Calculations on AgSnBi (space group F-43m) with PBEsol yield a formation energy of 0.03 eV per atom.

With r2SCAN, we obtain for a mercury dopant on a copper site (site 2 of 3) in Ag3Cu3P2S8 (space group #1) (1 out of 6) a computed widest gap near the Fermi level of 0.602 eV and a computed gap between filled and empty levels of 0.000 eV. In the lab, undoped Ag1.5Cu1.5PS4 (alloy, Pmn21) shows a band gap of 2.37 eV (diffuse reflectance).

With HSE06, we obtain for a neutral copper vacancy defect in Hf2TiCu4Si4 (space group #12) (33 atoms per supercell, pure elements as reference) (remark: doubtful: it includes the strain energy of another functional's geometry) a formation energy of 0.56 eV.

Calculations on Ba3SrTaNbO9 (space group P3m1) with LDA (remark: doubtful: it includes the strain energy of another functional's geometry) yield a formation energy of -3.31 eV per atom.